Formula & Space group & System & Functional & Remark & Result & experimental value \\
\hline
marcasite FeS2 & Pnnm & - & PET-OMat-S (machine-learned potential) & without LO-TO splitting & highest phonon wavenumber at q = 0 (without LO–TO splitting) 451 1/cm & highest zone-centre phonon = 455 cm⁻¹ (Raman scattering) \\
tetragonal BaCaTi2O6 & P4/mmm & (001) in-plane biaxial strain of +4.5% & GGA-PBEsol & - & ε_⊥ (normal to the (001) plane) -2.380 % & - \\